DFT results

- Cl9Cs3Lu2 [P-3m1]: GGA-PBE energy of formation -2.23 eV per atom
- As2Be3 [Ia-3]: r²SCAN energy of formation -0.14 eV per atom
- BeCaCl4 [I4_1/a]: PBE0 energy of formation -2.00 eV per atom
- BOsZr [Pnma], spin polarization neglected: r²SCAN energy of formation -0.54 eV per atom
- CuInS2 [P3m1]: r2SCAN+rVV10 energy of formation -0.56 eV per atom [experiment: CuInS2 (I-42d): formation enthalpy = -222 kJ/mol (give or take 0.034, from 902 to 1,110 K, by Knudsen-cell mass spectrometry)]
- AgHgF3 [R3c]: r²SCAN energy of formation -1.40 eV per atom
- Cu2Ga4Nb3 [R-3m], spin polarization neglected: r²SCAN energy of formation -0.29 eV per atom
- Ag4S4Zr [P-43m]: HSEsol energy of formation -0.43 eV per atom
- CrVI2Br2 [C2/c]: r2SCAN+U+rVV10 energy of formation -0.80 eV per atom
- GaPd2Y [Pnma]: GGA-PBE energy of formation -0.89 eV per atom
- AsCuMg [P4/nmm]: r²SCAN energy of formation -0.43 eV per atom
- KMn2O6Sn [Cmcm]: GGA-PBE energy of formation -1.66 eV per atom
- Mn2O6RaTh [P4/mmm]: r2SCAN+U energy of formation -2.85 eV per atom
- YCoC2 [Amm2]: GGA-PBE energy of formation -0.35 eV per atom
- LiLuO6Si2 [C2/c]: r²SCAN energy of formation -3.17 eV per atom
- Hf2TiO6 [Pca21]: HSE energy of formation -3.46 eV per atom
- AlPt2 [Pnma]: r²SCAN energy of formation -0.90 eV per atom [experiment: AlPt2 (Pmma): formation enthalpy = -264 kJ/mol (quoted from the de Boer 1988 and Pretorius 1991 compilations)]
- NaP2Ru2 [I4/mmm]: r2SCAN+rVV10 energy of formation -0.69 eV per atom
- AsKMn2S [I4mm]: r2SCAN+rVV10 energy of formation -0.93 eV per atom
- KFeF4 [Pmm2]: HSE energy of formation -2.75 eV per atom
- HgNd2O4 [C2/m]: r2SCAN+rVV10 energy of formation -2.82 eV per atom
- CaLi3MnN3 [R-3]: r2SCAN+rVV10 energy of formation -0.84 eV per atom
- Cs9I7 [C2/m]: r²SCAN energy of formation -1.52 eV per atom
- Co3CuTi4 [Im-3m]: r²SCAN energy of formation -0.31 eV per atom